Formula; Symmetry; Case; Method; Remark; Result; observed
wurtzite BN; -; -; PBE; -; heat of formation -1.22 eV per atom; formation enthalpy = -262 kJ/mol (w-BN (wurtzitic), 298 K, derived from measured w-BN to h-BN transformation enthalpy, differential scanning calorimetry)
rhombohedral CGe2Pb; R3m, No. 160; under biaxial strain of +0.8% in the (11-20) plane; LDA; -; "D(E) averaged from about 0.2 eV below to about 0.2 eV above E_F 0.063 states/eV per atom; total energy per atom referenced to zero strain 1.516 meV/atom; mean in-plane stress (negative in compression) 1.504 GPa"; -
rhombohedral Al2GaLuO6; R3, No. 146; -; MACE-MPA-0 (machine-learned potential); without LO-TO splitting; highest-frequency Γ mode without LO–TO splitting 678 cm-1; -
trigonal SSeZn2; P3m1, No. 156; under uniaxial strain of +2% in the [11-20] direction; r2SCAN+D3(BJ)-ATM; -; volume 21.1 A^3/atom; -
trigonal PtRh2Ru3; P3m1, No. 156; under biaxial strain of -1% in the (0001) plane; LDA; -; "lattice parameter a 2.662 Å; length of lattice vector c 13.02 Å; crystallographic density D_x 14.63 g/cm^3; average nearest-neighbor distance ⟨d_NN⟩ 2.605 Å; shortest Ru nearest-neighbour distance 2.563 Å; longest Ru–neighbour distance in the first coordination sphere 2.732 Å"; -
orthorhombic GeO4Ti; Cmmm, No. 65; under biaxial strain of +1.6% in the (001) plane; PBE; -; "lattice parameter a 6.581 Å; b lattice parameter 6.609 Å; length of lattice vector c 2.895 Å; crystallographic density D_x 4.866 g/cm^3; average nearest-neighbor distance ⟨d_NN⟩ 1.928 Å; shortest Ti nearest-neighbour distance 1.943 Å"; -
tetragonal O4TiZr; P-4m2, No. 115; pressurized to 6 GPa; PBE; -; "lattice parameter a 3.489 Å; length of lattice vector c 5.162 Å; crystallographic density D_x 5.367 g/cm^3; average nearest-neighbor distance ⟨d_NN⟩ 1.989 Å; shortest O nearest-neighbour distance 1.960 Å; longest O–neighbour distance in the first coordination sphere 2.017 Å"; O4TiZr (orthorhombic, Pbcn) at ambient pressure: density = 5.15 g/cm³ (theoretical density from unit cell)
wurtzite SeZn; -; -; Stillinger-Weber (force field); -; bulk elastic modulus 63 GPa; SeZn (F-43m): bulk modulus = 62.4 GPa
NbP2; I4/mmm; -; PBEsol; -; "D(E) averaged from about 0.2 eV below to about 0.2 eV above E_F 0.394 states/eV per atom; avg. Fermi velocity v_F 8.334 10⁵ m/s; arithmetic mean of the Voigt and Reuss shear moduli 118.9 GPa; E_Hill 293.1 GPa; single-crystal elastic constant C11 335.7 GPa; single-crystal elastic constant C12 103.6 GPa"; -
CaCo4O8; R-3m; -; PBEsol; doubtful: the average over energy may be far from the value at the Fermi level itself, and can even change the other way; degree of spin polarisation around E_F -61.57 %; -
tetragonal Al2BaHfO6; P4/mmm, No. 123; -; MACE-MPA-0+D3(BJ) (machine-learned potential); -; single-crystal elastic constant C44 99.33 GPa; -
monoclinic Ge3O8Sn; P2, No. 3; -; optB88-vdW; -; volume 10.3 A^3/atom; -
tetragonal SeTe4Zn5; I-4, No. 82; -; PBEsol; -; theoretical bandgap energy 1.18 eV; -
tetragonal GeO5W; I4mm, No. 107; -; HSE06@PBE; -; theoretical bandgap energy 3.75 eV; -
cubic CdCr2O4; Fd-3m, No. 227; at the lattice parameters of CoCr2O4; LDA; -; net spin moment 0.86 μ_B/atom; -
orthorhombic Al4Cu2IrNi; Pmm2, No. 25; at the lattice parameters of IrPt2NiAl4; PBEsol; -; D(E) averaged from about 0.2 eV below to about 0.2 eV above E_F 0.331 states/eV per atom; -
hexagonal AuBaBi; P63/mmc, No. 194; pressurized to 1 GPa; B3LYP; -; theoretical bandgap energy 0.00 eV; -
SrLaInO4; I4mm; -; r2SCAN+rVV10; -; directional harmonic mean hole mass ⟨1/m_h*⟩⁻¹ 0.722 m0; -
anti-Ruddlesden-Popper Ca4OSb2; I4/mmm, No. 139; at the lattice parameters of Ca4Bi2O; PET-OMAD-S (machine-learned potential); -; bulk elastic modulus 44 GPa; -
baddeleyite-type TiO2; P21/c; +1.6% biaxial strain in the (001) plane, other dimensions held; PBEsol; doubtful; directional harmonic mean hole mass ⟨1/m_h*⟩⁻¹ 2.435 m0; unstrained TiO2 (anatase, I41/amd): hole mass = 0.8 m_e (298 K)
trigonal As2CaV2; P-3m1, No. 164; under biaxial strain of +0.75% in the (0001) plane; SevenNet-0 (machine-learned potential); -; "total energy per atom referenced to zero strain 0.747 meV/atom; mean in-plane stress (negative in compression) 0.808 GPa"; -
hexagonal CCaNa4S; P-6m2, No. 187; -; CHGNet 0.3.0 (machine-learned potential); doubtful: it relaxed to a cell whose proportions differ from the given one's by over 8%; volume 22.9 A^3/atom; -
rhombohedral Hf2N3Zr2; R3m, No. 160; -; PBE; -; theoretical bandgap energy 0.00 eV; -
tetragonal BaFLiTe; P4/nmm, No. 129; under biaxial strain of -0.8% in the (110) plane; PBEsol; -; volume 23.8 A^3/atom; -